Na13Cd3 in Amm2 by r2SCAN+rVV10 => theoretical band-gap energy 0.00 eV
Ga₅Sc₃O₁₂ in Ia3̄d by HSE06 hybrid DFT => theoretical band-gap energy 5.45 eV
Sb2AsS2 in C2/m by HSE06 hybrid DFT => theoretical band-gap energy 0.68 eV
La₃CSb in P6₃/mmc by r2SCAN meta-GGA => theoretical band-gap energy 0.00 eV
AlPt₂O₆ in P4₂/mnm by HSE06 hybrid DFT => theoretical band-gap energy 0.00 eV
K5ThF9 in Cmc21 by HSE06 hybrid DFT => theoretical band-gap energy 8.33 eV
Al₄PbO₈ in C2/m by HSE06 hybrid DFT => theoretical band-gap energy 3.94 eV
sphalerite zinc(II) selenide by HSE06 hybrid DFT => theoretical band-gap energy 2.48 eV [experiment: band gap 2.8 eV (0 K)]
SnAl₂O₄ in Ama2 by r2SCAN meta-GGA => theoretical band-gap energy 4.06 eV
AuScSi in P6̄m2 by r2SCAN meta-GGA => theoretical band-gap energy 0.00 eV
In₂Cu₂SeS₃ in C2 by DD-r2SCANH with spin-orbit coupling => theoretical band-gap energy 0.93 eV [experiment: CuInSe0.5S1.5 (alloy, I-42d): band gap 1.33 eV (film, 295 K, optical transmission)]
double perovskite InBa₂SbO₆, start: r²SCAN by GW (G0W0@r2SCAN) => theoretical band-gap energy 3.23 eV
V₁₅ScO₂₄ in P1 by r2SCAN+U => theoretical band-gap energy 1.02 eV
AlCuTeSe in Cc by an optimally tuned hybrid with spin-orbit coupling => theoretical band-gap energy 2.29 eV
Dy₂CF₂ in P3̄m1 by HSE06 hybrid DFT (remark: 4f levels left out) => theoretical band-gap energy 1.88 eV
Pd₃Se₄ in C2/m by r2SCAN meta-GGA => theoretical band-gap energy 0.00 eV
pyrochlore lanthanum hafnium oxide in Fd3̄m by HSE06 hybrid DFT => theoretical band-gap energy 5.98 eV [experiment: La2Hf2O7 (Fd-3m): band gap 5.6 eV (film, photoconductivity)]
ordered ZrSe₀.₅S₂.₅ in Pm by DD-r2SCANH with spin-orbit coupling => theoretical band-gap energy 1.92 eV
SrNb2O6 in Pnma by HSE06 hybrid DFT => theoretical band-gap energy 4.48 eV [experiment: SrNb2O6 (P21/c): band gap 4.18 eV (powder, UV-vis diffuse reflectance absorption edge)]
ZrCeSrBaO₆ in P2₁ by HSE06 hybrid DFT => theoretical band-gap energy 4.22 eV
PdHf₂ in I4/mmm by r2SCAN+rVV10 => theoretical band-gap energy 0.00 eV
Suzuki-phase MgNa₆Br₈ by HSE06 hybrid DFT => theoretical band-gap energy 5.48 eV
KNaLaNbO5 in P4/nmm by HSE06 hybrid DFT => theoretical band-gap energy 5.09 eV
GeSi₂Se₆ in C2/c by r2SCAN+rVV10 => theoretical band-gap energy 1.50 eV